According to AM05, monoclinic InAlPSb [P2₁/m, No. 11] has a mean density of states in a window of roughly ±0.2 eV centred on EF of 0.293 states/eV per atom. According to DFT-LDA, orthorhombic V₄Mn₃Ru [Pmmm, No. 47] has a mean density of states in a window of roughly ±0.2 eV centred on EF of 0.623 states/eV per atom. According to r2SCAN meta-GGA, tetragonal W₄Mo₃ [I4/mmm, No. 139] (under uniaxial strain of +2% in the [110] direction) (remark: doubtful) has a mean density of states in a window of roughly ±0.2 eV centred on EF of 0.444 states/eV per atom. At the DFT (PBEsol) level, tetragonal VCo₂Pb [I4/mmm, No. 139] (at the lattice parameters of VCo₂Ge) shows a mean density of states in a window of roughly ±0.2 eV centred on EF of 1.422 states/eV per atom, a ⟨vF⟩ of 1.483 10⁵ m/s, a spin polarization near EF of 6.98 % and a highest spin moment of any atom of 0.746 μ_B. According to vdW-DF3-opt2, tetragonal YHfGe [I4/mmm, No. 139] has a mean density of states in a window of roughly ±0.2 eV centred on EF of 1.365 states/eV per atom. According to AM05, tetragonal BaAu₂AlSn [P4/nmm, No. 129] (under 2 GPa) has a mean density of states in a window of roughly ±0.2 eV centred on EF of 0.564 states/eV per atom. At the r2SCAN meta-GGA level, tetragonal HfZr₄Zn₅ [P4/mmm, No. 123] (under uniaxial strain of +1.6% in the [100] direction) shows a mean density of states in a window of roughly ±0.2 eV centred on EF of 0.255 states/eV per atom, a strain energy of 0.943 meV/atom and a uniaxial stress (+ tensile, − compressive) of 1.079 GPa. At the DFT (PBEsol) level, tetragonal Sc₄PdAg₃ [P4/mmm, No. 123] shows a mean density of states in a window of roughly ±0.2 eV centred on EF of 0.837 states/eV per atom, a Hill shear modulus of 33.87 GPa, a Young's modulus E in the Hill approximation of 91.22 GPa, a C11 of 130.1 GPa, a C12 of 83.68 GPa and a C13 of 85.25 GPa. At the AM05 level, Fe3Sn [P63/mmc] shows a mean density of states in a window of roughly ±0.2 eV centred on EF of 0.681 states/eV per atom, a spin polarization near EF of -10.86 % and a highest spin moment of any atom of 2.210 μ_B. Experimentally, Fe3Sn (P63/mmc) has an ordered moment of 2.27 μB (single crystal, for Fe, 2 K, SQUID saturation magnetisation per Fe). According to rSCAN, tetragonal EuRhGe₃ [I4mm, No. 107] (remark: doubtful: the average over energy may be far from the value at the Fermi level itself, and can even change the other way) has a mean density of states in a window of roughly ±0.2 eV centred on EF of 0.878 states/eV per atom and a spin polarization near EF of 65.09 %. According to DFT (PBEsol), orthorhombic TaTiMn [Imma, No. 74] (at the lattice parameters of TaVMn) has a mean density of states in a window of roughly ±0.2 eV centred on EF of 0.725 states/eV per atom. According to r2SCAN+rVV10, Ti5Cr [Cmmm] (+4.5% shear strain between [001] and [010]) has a mean density of states in a window of roughly ±0.2 eV centred on EF of 1.133 states/eV per atom.